Within r²SCAN, ordered In$_{0.5}$Al$_{0.5}$P (space group P$\bar{4}$m2) (at a pressure of 1.5 GPa) is found to have a volume per atom of 23 Å³/atom.

LaAu$_2$Si$_2$ (space group Fmmm) was studied in PET-OMat-S (machine-learned potential), where its volume per atom equals 20 Å³/atom. As measured, LaAu2Si2 (I4/mmm) has a volume of 19.15 Å³/atom (diffraction).